{"formula": "Ti4AlSn intermetallic", "sg": "#187", "xc": "SevenNet-0 (machine-learned potential)", "K0 [GPa]": 112}
{"formula": "Ni3Pt intermetallic", "sg": "#194", "case": "on the lattice of Ni3Fe", "xc": "LDA", "net spin moment [μB/atom]": 0.48, "observed": "unstrained Ni0.75Pt0.25 (alloy): saturation moment per atom 0.44 μB"}
{"formula": "Ni6AgAl2 intermetallic", "sg": "#69", "xc": "PET-OMat-S (machine-learned potential)", "polycrystalline shear modulus in the Voigt-Reuss-Hill approximation [GPa]": 59.48, "isotropic Young's modulus in the Voigt–Reuss–Hill (VRH) scheme [GPa]": 159.4, "polycrystalline Poisson's ratio ν (Hill average)": 0.340, "isotropic aggregate VP [km/s]": 5.582, "polycrystalline transverse sound velocity [km/s]": 2.747, "Debye temperature from elastic wave velocities [K]": 400.8}
{"formula": "Ru3Al4", "sg": "R-3m", "xc": "vdW-DF-C09", "electronic density of states near the Fermi level (within about 0.2 eV) [states/eV per atom]": 0.472}
{"formula": "lanthanum bismuth arsenide (La5Bi4As)", "sg": "#71", "xc": "PBEsol", "ΔEf [eV atom⁻¹]": -1.14}
{"formula": "RuAgF6", "sg": "P-31c", "xc": "r2SCAN", "a-axis lattice constant [angstrom]": 5.177, "c [angstrom]": 10.13, "crystal density [g/cm3]": 4.563, "nearest-neighbor distance averaged over all atoms [angstrom]": 1.940}
{"formula": "LaZnGa intermetallic", "sg": "#44", "xc": "PBEsol", "computed band gap [eV]": 0.00}
{"formula": "strontium titanium iron oxide (Sr3TiFe2O9)", "sg": "#123", "case": "-1.6% uniaxial strain along [110]", "xc": "r2SCAN", "average volume per atom [Å³ per atom]": 11.4}
{"formula": "CeZrSbO6", "sg": "#149", "xc": "PBEsol", "average volume per atom [Å³ per atom]": 14.0}
{"formula": "PbCd3SeTe3", "sg": "#25", "case": "+1% biaxial strain in the (001) plane", "xc": "HLE17", "me* [m_0]": 0.46}
{"formula": "barium tin oxide (Ba6SnO8)", "sg": "#225", "xc": "G0W0+BSE", "n(589 nm) with excitonic effects": 1.971}
{"formula": "TiAu4", "sg": "Pnma", "case": "+1.5% biaxial strain in the (001) plane, other dimensions held", "xc": "HSE06", "computed band gap [eV]": 0.00}
{"formula": "V3Ru2 intermetallic", "sg": "#123", "case": "-2% biaxial strain in the (110) plane", "xc": "SevenNet-0 (machine-learned potential)", "average volume per atom [Å³ per atom]": 13.3}
{"formula": "CuCNTe", "sg": "P63mc", "xc": "TPSSh", "computed direct gap Eg,dir [eV]": 2.170, "median optical transition energy [eV]": 5.581}
{"formula": "vanadium titanium zirconium nitride (VTi5ZrN7)", "sg": "#160", "xc": "r2SCAN+rVV10", "computed band gap [eV]": 0.00}
{"formula": "Rb3NbO4", "sg": "I-42m", "xc": "PBEsol", "harmonic mean of the directional hole effective masses [m_0]": 3.406}
{"formula": "magnesium lanthanum tantalum oxide (Mg2LaTaO6)", "sg": "#148", "case": "at 5 GPa", "xc": "PBEsol", "average volume per atom [Å³ per atom]": 12.4}
{"formula": "MnFe2Ni intermetallic", "sg": "#123", "xc": "r2SCAN+rVV10", "net spin moment [μB/atom]": 2.47}
{"formula": "ordered SnSe0.5Te0.5", "case": "atomically thin sheet", "xc": "PBEsol", "nearest-neighbor distance averaged over all atoms [angstrom]": 2.791, "thickness excluding van der Waals radii [angstrom]": 2.916, "a-axis lattice constant [angstrom]": 4.341, "unit-cell edge length b [angstrom]": 4.423, "mean first-shell distance at the Sn site [angstrom]": 2.846}
{"formula": "B2 AgSc", "sg": "Pm-3m", "xc": "LDA", "average volume per atom [Å³ per atom]": 18.6, "observed": "volume 19.86 Å³/atom (diffraction)"}
{"formula": "Ag2CuS2", "sg": "P21/c", "xc": "PBEsol", "computed band gap [eV]": 0.00}
{"formula": "CaB2F8", "sg": "#164", "xc": "LDA", "remark": "doubtful: it includes the strain energy of another functional's geometry", "ΔEf [eV atom⁻¹]": -3.40}
{"formula": "PdNi5Te6Se2", "sg": "#160", "case": "+2% biaxial strain in the (0001) plane, other dimensions held", "xc": "SevenNet-0 (machine-learned potential)", "total energy per atom referenced to zero strain [meV atom⁻¹]": 8.284, "⟨σ∥⟩ (tension positive) [GPa]": 2.922}
{"formula": "V6MoFe intermetallic", "sg": "#200", "xc": "r2SCAN", "computed band gap [eV]": 0.00}